* Al1 As1, film with its surfaces parallel to the (10-10) planes, about 14 Å thick, with phosphorus in place of the outermost arsenic: HSE06@PBE calculated E_gap 2.3 eV
* orthorhombic N3 Nb1 Ti2(010) slab in Immm, 8.6 Å slab: rVV10 calculated E_gap 0.0 eV
* SnPbSi3CGe4 in Cm, (010) surface, 3.9 Å film: PW91 calculated E_gap 0.6 eV
* Ge2N2O in Cmc21, (110) surface, 14.8 Å film: DFT-LDA calculated E_gap 2.1 eV
* Ti, film with its surfaces parallel to the (001) planes, about 12 Å thick, with silver in place of the outermost titanium: DFT (PBE) calculated E_gap 0.0 eV
* monoclinic Ge4 Si3 Sn1 in Cm: SCAN calculated E_gap 0.3 eV
* monoclinic Ag2 Cu1 Sn1(010) slab in P2_1/m, 6.9 Å slab: DFT (PBEsol) calculated E_gap 0.0 eV
* tetragonal N1 Nb1 in I4_1md: HSE06@PBE calculated E_gap 0.9 eV; vs experiment: N1 Nb1 (Fm-3m): band gap 0 eV (a metal, no gap)